Simulation summary

We ran vdW-DF-cx on rock-salt ZnO (No. 225) (-0.5% uniaxial strain along [111]) and found that its V/N is 9.8 A^3/atom. In experiments on unstrained ZnO (P63mc), the volume is 11.90 Å³/atom (293 K, diffraction). When triclinic NaAgHgSiSeTe<sub>3</sub> (No. 1) is calculated with PBEsol, the lattice constant a is 5.937 angstrom, the lattice constant b is 6.111 angstrom, the length of lattice vector c is 7.357 angstrom, the theoretical density is 5.832 g/cm^3 and the ⟨d<sub>NN</sub>⟩ is 2.541 angstrom. When rhombohedral Sr<sub>2</sub>SeTe (No. 160) is calculated with HSE06, the computed direct band gap is 3.056 eV. We ran BLYP on monoclinic Ag<sub>2</sub>CuAl<sub>3</sub> (No. 6) and found that its density of states within about 0.2 eV of the Fermi energy is 0.333 states/eV per atom. We ran BEEF-vdW on hexagonal Zr<sub>3</sub>Ti<sub>3</sub>Ge<sub>2</sub>P (No. 189) and found that its V/N is 17.6 A^3/atom. We ran HSE12s on Zn5Ag (P4/mmm) (on the lattice of Au5Ag) and found that its computed band-gap energy is 0.00 eV. When triclinic MnGa<sub>2</sub>S<sub>3</sub>O (No. 1) is calculated with r²SCAN, the net magnetization is 0.71 μB per atom. When rhombohedral Y<sub>6</sub>CoO<sub>12</sub> (No. 148) is calculated with SevenNet-l3i5 (machine-learned potential), the frequency of the lowest Γ-point optical mode (negative values denote imaginary frequencies) is 52.32 cm⁻¹. We ran HSE06 on triclinic Sr<sub>2</sub>MgWO<sub>6</sub> (No. 2) and found that its ΔH<sub>f</sub> is -2.83 eV atom⁻¹. We ran PBEsol+DMFT on RhPtZnIn (Pmmm) and found that its largest long-lived d-shell local moment in the paramagnetic state is 0.035 μB, its highest instantaneous on-site magnetic moment of the d electrons is 1.102 μB and its quasiparticle mass renormalisation is 1.071. We ran r²SCAN on orthorhombic PNO (No. 24) (+0.8% uniaxial strain along [100]) and found that its longest P bond length in the first coordination shell is 1.597 angstrom and its mean transverse strain ε<sub>trans</sub> is -0.025 %. When rhombohedral SnBi<sub>2</sub>Se<sub>2</sub>Te<sub>2</sub> (No. 160) (+1.6% biaxial strain in the (0001) plane, other dimensions held) is calculated with r2SCAN+rVV10 (remark: without LO-TO splitting), the highest-frequency Γ mode without LO–TO splitting is 164 cm⁻¹. We ran r2SCAN+rVV10 on rhombohedral Mg<sub>2</sub>Co<sub>3</sub>Ga (No. 166) (+1% biaxial strain in the (0001) plane) and found that its density of states within about 0.2 eV of the Fermi energy is 0.339 states/eV per atom, its degree of spin polarisation around E<sub>F</sub> is -22.03 %, its maximum site-projected spin moment is 1.614 μB, its strain-induced change in total energy is 2.425 meV per atom and its average in-plane stress (tensile positive) is 2.731 GPa. We ran LDA on rhombohedral Si<sub>3</sub>C (No. 160) (at 5 GPa) and found that its density of states within about 0.2 eV of the Fermi energy is 0.228 states/eV per atom and its Fermi velocity averaged over the Fermi surface is 8.669 10⁵ m/s. We ran LDA on Ba2IrCu (R3m) and found that its density of states within about 0.2 eV of the Fermi energy is 0.426 states/eV per atom. We ran r²SCAN on trigonal Y<sub>2</sub>CN<sub>2</sub>O<sub>2</sub> (No. 164) and found that its lattice constant a is 3.707 angstrom, its length of lattice vector c is 8.188 angstrom, its theoretical density is 4.258 g/cm^3, its ⟨d<sub>NN</sub>⟩ is 1.798 angstrom, its smallest first-neighbour distance of carbon is 1.229 angstrom and its longest C bond length in the first coordination shell is 1.229 angstrom. We ran HSE06 on delafossite CuAlO<sub>2</sub> (No. 166) (-3% biaxial strain in the (11-20) plane, other dimensions held) and found that its computed band-gap energy is 3.68 eV. When orthorhombic In<sub>5</sub>GaP<sub>4</sub>Sb<sub>2</sub> (No. 21) (+1% uniaxial strain along [010]) is calculated with LDA, the computed band-gap energy is 0.00 eV. We ran PBEsol+D3(BJ) on trigonal In<sub>4</sub>N<sub>2</sub>PAs (No. 156) and found that its density of states within about 0.2 eV of the Fermi energy is 0.102 states/eV per atom. We ran HSE06 on tetragonal CdO (No. 136) and found that its computed direct band gap is 0.911 eV. In the lab, CdO (Fm-3m) shows a smallest direct gap of 2.28 eV. We ran HSE06 on orthorhombic TaNb<sub>2</sub>Pt<sub>3</sub>Al<sub>6</sub> (No. 65) (remark: doubtful: the cell and its end members may not have kept one structure) and found that its energy relative to the composition-weighted average of NbPtAl<sub>2</sub> and TaPtAl<sub>2</sub> in their P4/mmm forms is 0.721 meV per atom. We ran HSE06 on tetragonal Mg<sub>3</sub>Au<sub>2</sub>Ag (No. 123) and found that its computed band-gap energy is 0.00 eV. When orthorhombic LaAl<sub>3</sub> (No. 59) is calculated with vdW-DF-C09 (remark: doubtful: it includes the strain energy of another functional's geometry), the ΔH<sub>f</sub> is -0.39 eV atom⁻¹. As measured, LaAl3 (P63/mmc) has a formation enthalpy of -0.456 eV/atom (powder, direct calorimetry). When tetragonal YAg<sub>3</sub>P (No. 99) (on the lattice of YPt3P) is calculated with r²SCAN, the density of states within about 0.2 eV of the Fermi energy is 0.335 states/eV per atom, the intraband plasma frequency ω<sub>p</sub> (isotropic average) is 4.523 eV, the ω<sub>p</sub> (basal plane) is 4.406 eV, the c-axis Drude plasma frequency is 4.747 eV, the orientation-averaged ρλ product is 17.00 10⁻¹⁶ Ω m² and the resistivity–mean free path product in the basal plane is 16.13 10⁻¹⁶ Ω m². When monoclinic Ag<sub>3</sub>BiTe<sub>4</sub> (No. 12) is calculated with r²SCAN, the density of states within about 0.2 eV of the Fermi energy is 0.366 states/eV per atom. When trigonal In<sub>5</sub>AlAs<sub>3</sub>P<sub>3</sub> (No. 156) is calculated with r²SCAN (remark: without LO-TO splitting), the highest-frequency Γ mode without LO–TO splitting is 382 cm⁻¹. We ran PBEsol on rhombohedral GaAlB<sub>2</sub>N<sub>4</sub> (No. 160) (+1% biaxial strain in the (0001) plane) and found that its strain-induced change in total energy is 2.570 meV per atom and its average in-plane stress (tensile positive) is 5.331 GPa. We ran optB88-vdW on monoclinic Ba<sub>3</sub>SrLi<sub>3</sub>AgAs<sub>4</sub> (No. 8) (remark: doubtful: it includes the strain energy of another functional's geometry) and found that its energy relative to the composition-weighted average of Ba<sub>4</sub>Li<sub>3</sub>AgAs<sub>4</sub> and Sr<sub>4</sub>Li<sub>3</sub>AgAs<sub>4</sub> in their Imm2 forms is 6.635 meV per atom. When monoclinic CaMgIn<sub>4</sub>O<sub>8</sub> (No. 6) is calculated with r2SCAN+D4, the mean electronic dielectric constant ε<sub>∞</sub> is 3.791 and the directionally averaged long-wavelength refractive index is 1.947. We ran rVV10 on orthorhombic AuAlSe<sub>2</sub> (No. 49) and found that its average electron effective mass is 0.32 mₑ. We ran HLE17 on trigonal Cd<sub>4</sub>STe<sub>3</sub> (No. 156) and found that its computed band-gap energy is 1.06 eV. When rhombohedral CaGeTe<sub>2</sub> (No. 166) (at 4 GPa) is calculated with PET-OMat-S (machine-learned potential), the V/N is 27.9 A^3/atom.